Simulation summary

Task: estimate the PET-OMat-S+D3(BJ) (machine-learned potential) result for hexagonal lanthanum oxysulfide [P-3m1] (external pressure of 8 GPa).
Answer: volume per atom 18.2 Å3/atom
Experimentally, La2O2S (P-3m1) at ambient pressure has a volume of 19.70 Å³/atom (diffraction).

Task: estimate the GW (G0W0 from PBEsol) result for ordered Mg0.5Zn0.5O [P-6m2] (under uniaxial strain of +2% in the [1-100] direction).
Answer: calculated min. direct gap 3.748 eV
Measurements on Mg0.5Zn0.5O (alloy, P63mc) find a band gap of 4.5 eV (film).

Q: What does GW (G0W0 from PBE) give for rock salt lithium fluoride?
A: The calculated energy gap is 13.56 eV.
As measured, it has a band gap of 13.6 eV (NaCl structure).

Q: What does r2SCAN give for rutile-type ruthenium dioxide?
A: The E_f is -1.18 eV atom⁻¹.
Measurements on it find a formation enthalpy of -72.8 kcal/mol (298 K).